[PBE] Ge₄InBiSb₂Te₁₀ (space group Pm, No. 6): volume = 33.0 Å³/atom
[r2SCAN] InAgCs₂Cl₆ double perovskite (space group Fm3̄m, No. 225): volume = 29.0 Å³/atom [observed: volume = 28.68 Å³/atom (213 K, diffraction)]
[PBEsol] Sc2TaNbO8 (space group C222): volume = 13.1 Å³/atom
[PBE] Pb₂SSe (space group Pmmn, No. 59): volume = 28.5 Å³/atom
[PBE] tetragonal ZrO₂: volume = 11.6 Å³/atom [observed: volume = 11.13 Å³/atom (diffraction)]
[rev-vdW-DF2] ReWMoS₆ (space group Cm, No. 8): volume = 17.7 Å³/atom
[PET-OMAD-S (machine-learned potential)] GeSi₂C₂Sn (space group Cm, No. 8): volume = 15.0 Å³/atom
[PBEsol] NbTa₃As₄P₄ (space group Cm, No. 8): volume = 16.7 Å³/atom
[PBEsol] Cu₃Zn₂Sr (space group P6/mmm, No. 191): volume = 16.3 Å³/atom
[r2SCAN] Cd3Hg2S3Se2 (space group R3m): volume = 27.0 Å³/atom
[CHGNet 0.3.0 (machine-learned potential)] TaNb3O8 (space group C2/m): volume = 12.1 Å³/atom
[PET-OMAD-S (machine-learned potential)] NiAs-type CuSn (space group P6₃/mmc, No. 194): volume = 18.2 Å³/atom [observed: volume = 19.33 Å³/atom (diffraction)]